At the MACE-MPA-0 (machine-learned potential) level, MnVNP in Cc shows a formation enthalpy of -0.52 eV atom⁻¹.
At the HSEsol level, GeO2 in P6222 (on the lattice of TiO2) shows a calculated bandgap energy of 3.21 eV. As measured, unstrained GeO2 (rutile, P42/mnm) has a band gap of 4.68 eV.
At the HSEsol level, tetragonal MgCu2SnS4 in No. 82 shows a calculated bandgap energy of 1.43 eV. In the lab, MgCu2SnS4 (I-4) shows a band gap of 1.55 eV (film, optical absorption).
According to DFT-PBEsol, rhombohedral CrVO3 in No. 161 (+1% biaxial strain in the (0001) plane) has a D(E) averaged from about 0.2 eV below to about 0.2 eV above EF of 0.461 states/eV per atom, a near-EF spin polarization of -100 %, a largest local magnetic moment (spin contribution) of 1.979 μB, an energy difference ΔE with respect to the unstrained lattice of 1.420 meV atom⁻¹ and a mean biaxial stress (tension positive) of 2.370 GPa.
According to DFT-PBEsol, Sc2Os2O7 in Fd-3m has a calculated bandgap energy of 0.00 eV.
According to DFT-PBEsol, Si2C3 in R3m has a formation enthalpy of 0.40 eV atom⁻¹.
According to DFT-PBE, CuAu-I-type MnPd (+5.4% shear strain between [100] and [001]) (remark: doubtful: the run may have ended in a false, metastable or unconverged electronic or spin state) has a D(E) averaged from about 0.4 eV below to about 0.4 eV above EF of 0.477 states/eV per atom.
At the WC level, rhombohedral CoNi in No. 166 shows a net magnetic moment μ of 1.16 μB per atom. Measurements on Co0.5Ni0.5 (alloy, fcc, Fm-3m) find a saturation moment per atom of 1.173 μB (298 K).
According to PBE+D3(BJ), trigonal ordered In0.5Ga0.5S in No. 164 has a directionally averaged hole effective mass (harmonic mean) of 0.315 mₑ, a polycrystalline shear modulus in the Voigt-Reuss-Hill approximation of 18.37 GPa, a Hill-averaged Young's modulus of 46.14 GPa, an elastic stiffness constant C11 of 87.98 GPa and an elastic stiffness constant C12 of 26.25 GPa.
According to DFT (LDA), cubic CaTiO3 (at 4 GPa) has a volume of 10.9 A^3/atom. Measurements on CaTiO3 (Pnma) at ambient pressure find a volume of 11.18 Å³/atom (diffraction).
According to optB86b-vdW, trigonal SiC2 in No. 164 (+1% biaxial strain in the (0001) plane) has a volume of 9.4 A^3/atom.
At the DFT (LDA) level, orthorhombic HfTi2TaO8 in No. 65 shows a largest local magnetic moment (spin contribution) of 0.000 μB.
According to DFT-PBEsol, rhombohedral AlCu in No. 166 (-3% biaxial strain in the (0001) plane) has a (0001) out-of-plane strain of 1.456 %.
At the DFT-PBE level, MgZn3S4 in Pmm2 shows a directionally averaged hole effective mass (harmonic mean) of 0.436 mₑ.
At the DFT-PBEsol level, B1 AlN shows a B0 of 265 GPa. As measured, AlN (Fm-3m) has a bulk modulus of 295 GPa (powder, diamond anvil cell equation of state).
At the DFT-PBEsol level, Mg6AuPd in P4/mmm shows a mass per unit volume of 5.074 g cm⁻³, an average nearest-neighbor distance ⟨dNN⟩ of 2.943 Å, a lattice parameter along the a axis of 4.184 Å, a unit-cell parameter c of 8.398 Å and a mean distance d_avg of the 12 nearest atoms from the Pd site of 2.945 Å.
According to HSEsol, hexagonal VReTe4 in No. 187 (at 3 GPa) has a net magnetic moment μ of 0.33 μB per atom.
According to DFT (r2SCAN), wurtzite CdTe has an elastic stiffness constant C33 of 70.00 GPa, an elastic stiffness constant C44 of 11.41 GPa, a polycrystalline Poisson's ratio ν (Hill average) of 0.348, a longitudinal wave velocity of the polycrystalline aggregate of 3.226 km/s, an aggregate shear-wave velocity VS of 1.557 km/s and a ΘD (elastic) of 158.8 K. Measurements on CdTe (F-43m) find a longitudinal speed of sound of 3.08 km/s. Measurements on CdTe (sphalerite, F-43m) find a Debye temperature of 158 K (best fit to thermal property data). Measurements on CdTe (zincblende, F-43m) find a Poisson's ratio of 0.41 and a transverse speed of sound of 1.7 km/s (300 K).
At the mBJ level, rhombohedral AgHTa2O6 in No. 146 shows a calculated bandgap energy of 2.83 eV.
At the DFT (r2SCAN) level, orthorhombic Ti2CSi in No. 59 shows a volume of 13.3 A^3/atom.
According to DFT-PBE, rhombohedral CdMnO2 in No. 166 (+1.2% biaxial strain in the (0001) plane) has an average electron speed at the Fermi level of 2.403 10⁵ m/s, a largest local magnetic moment (spin contribution) of 4.312 μB, an energy difference ΔE with respect to the unstrained lattice of 2.137 meV atom⁻¹ and a mean biaxial stress (tension positive) of 2.404 GPa.
According to DFT-PBE, Zr4Nb2C3N3 in P-3m1 (P-3m1 order with 33% unlike pairs) has a D(E) averaged from about 0.4 eV below to about 0.4 eV above EF of 0.297 states/eV per atom.
At the DFT-PBE level, wurtzite MgTe in No. 186 (-3% biaxial strain in the (0001) plane) shows a volume of 33.2 A^3/atom. Experimentally, unstrained MgTe (P63mc) has a volume of 32.42 Å³/atom (diffraction).
According to DFT (r2SCAN), trigonal CdHgZnTe3 in No. 156 (remark: without LO-TO splitting) has a maximum zone-center phonon frequency (no LO-TO splitting) of 175 cm-1.
According to DFT (LDA), anatase-type ZrO2 in No. 141 (remark: doubtful: it includes the strain energy of another functional's geometry) has a formation enthalpy of -3.76 eV atom⁻¹. In experiments on ZrO2 (baddeleyite, P21/c), the formation enthalpy is -1100.6 kJ/mol, or -3.8023 eV/atom.
At the DFT-PBE level, La2NP in R-3m (+1% biaxial strain in the (0001) plane, other dimensions held) (remark: without LO-TO splitting) shows a maximum zone-center phonon frequency (no LO-TO splitting) of 338 cm-1.
At the DFT-PBEsol level, TiNbCrN3 in P3m1 (on the lattice of TiNbMoN3) shows an average nearest-neighbor distance ⟨dNN⟩ of 2.115 Å and a mean distance d_avg of the 6 nearest atoms from the Cr site of 2.092 Å.
At the DFT-PBEsol level, tetragonal ZrSiO4 in No. 125 shows a mass per unit volume of 5.247 g cm⁻³, an average nearest-neighbor distance ⟨dNN⟩ of 1.757 Å, a lattice parameter along the a axis of 5.071 Å, a unit-cell parameter c of 4.513 Å and a mean distance d_avg of the 4 nearest atoms from the Si site of 1.669 Å. In experiments on ZrSiO4 (zircon, I41/amd), the density is 4.6 g/cm³ (298 K).
According to DFT-PBEsol, tetragonal Sr2GaNbO6 in No. 123 (remark: doubtful) has a directionally averaged hole effective mass (harmonic mean) of 1.216 mₑ.
At the DFT-PBEsol level, tetragonal Nd2CuO4 in No. 139 (-0.75% biaxial strain in the (001) plane) shows a calculated bandgap energy of 0.00 eV.
At the DFT (LDA) level, hexagonal NbMoS4 in No. 187 shows a formation enthalpy of -1.26 eV atom⁻¹.
According to MACE-MPA-0 (machine-learned potential), tetragonal CuZnO2 in No. 123 has a volume of 9.9 A^3/atom.